Calculated properties

[r²SCAN] AsGe2P2SbZn2 (P1, no. 1): mean atomic volume = 22.5 A^3/atom
[GGA-PBEsol] Al3InP3Sb (Pmm2, no. 25), +2% strain along [001], no Poisson relaxation (remark: doubtful): direction-averaged hole mass m_h (harmonic mean) = 0.241 mₑ
[r²SCAN+D3(BJ)] vanadium(III) bromide (C2/m, no. 12), ↑↓↑↓ spin stacking of (001) planes: largest atomic spin magnetic moment = 1.906 Bohr magnetons, relative energy vs. FM start = 0.41 meV per V atom
[r²SCAN] Al2AsIn3Sb4 (Imm2, no. 44): ΔE_f = -0.27 eV per atom
[r²SCAN] Mg2Nb2O7 (C2/m): direction-averaged hole mass m_h (harmonic mean) = 1.514 mₑ
[MACE-MPA-0 (machine-learned potential)] Ba3CoIr2La6 (P-31m, no. 162): incompressibility = 24 GPa
[GGA-PBEsol] Ba2GePt4Sb3 (P-4m2, no. 115), ε_biax = +0.8% in the (110) plane: mean atomic volume = 23.0 A^3/atom
[HSE06+D3] ordered W0.5Mo0.5S2 (P-6m2, no. 187), 0% unlike-species pairs, P-6m2 ordering: unit-cell edge length a = 3.139 Å, unit-cell edge length c = 12.51 Å, crystal density = 6.345 g cm⁻³, nearest-neighbor distance averaged over all atoms = 2.386 Å
[GGA-PBEsol] As2O2Se3Sr2 (C2/m, no. 12): calculated lowest direct bandgap = 1.036 eV
[r²SCAN+rVV10] beta-tin monoselenide, ε_biax = -1.5% in the (001) plane: mean atomic volume = 25.9 A^3/atom; vs measured: unstrained SnSe (Fm-3m): volume = 27.27 Å³/atom (diffraction)
[r²SCAN] Hf8Si (I4/mmm): unit-cell edge length a = 9.382 Å, unit-cell edge length c = 4.274 Å, crystal density = 12.85 g cm⁻³, nearest-neighbor distance averaged over all atoms = 3.039 Å
[PET-OMat-S (machine-learned potential)] Cr6Ge6Nb (P6/mmm, no. 191): second-order elastic constant C44 = 100.5 GPa, Poisson's ratio (Voigt–Reuss–Hill average) = 0.252, longitudinal wave velocity of the polycrystalline aggregate = 6.199 km/s, transverse acoustic velocity v_T in polycrystalline form = 3.569 km/s, Debye temperature (elastic) = 491.4 K